4H-SnS2 (P63mc), +1% biaxial strain in the (0001) plane | LDA | atomic volume 22.1 Å3/atom
TiNb3B4 (Pmm2) | HSE06 | atomic volume 11.1 Å3/atom
MgAs2 (P21/m) | MACE-MPA-0 (machine-learned potential) | atomic volume 20.9 Å3/atom
SiGe2P3 (P-1) | LDA | atomic volume 20.1 Å3/atom
InGaP2 (P3m1) | LDA | atomic volume 22.3 Å3/atom
Nb10CoRh (C2/m), biaxially strained by +3% in the (100) plane | PET-OMat-S (machine-learned potential) | atomic volume 17.8 Å3/atom
Cd3ZnSeTe3 (Cm) | PBEsol | atomic volume 31.0 Å3/atom
rock-salt InP (Fm-3m) | PET-OMat-S (machine-learned potential) | atomic volume 21.2 Å3/atom [experiment: InP (F-43m): volume = 25.03 Å³/atom (diffraction)]